crystal	space group	system	experiment	theory	result
gaseous Sn(SH)2⁺	-	doublet, cation of: bis(sulfanyl)tin	-	ωB97X-D3(BJ)	zero-point energy 0.504 eV; lowest harmonic wavenumber 93 cm-1; highest harmonic wavenumber 2725 cm-1
cubic Li₂AuIn	F-43m	-	a = 6.466 Å (diffraction)	r2SCAN	lattice constant a 6.479 Å